triclinic CuWO4
functional: vdW-DF-cx
spin moment of Cu: 0.55 μB
experimental value: ordered moment 0.67 μB (triclinic cuproscheelite, for Cu)

type-a KCuF3
functional: DFT-PBE
spin moment of Cu: 0.60 μB
experimental value: ordered moment 0.48 μB (polytype a, for Cu)

Ba2CuTeO6 (C2/m)
functional: r2SCAN+rVV10
spin moment of Cu: 0.65 μB

dolerophanite (Cu2O(SO4))
functional: DFT-HSE06
spin moment of Cu: 0.75 μB
experimental value: ordered moment 0.86 μB (monoclinic dolerophanite, for Cu, 1.5 K, neutron powder diffraction)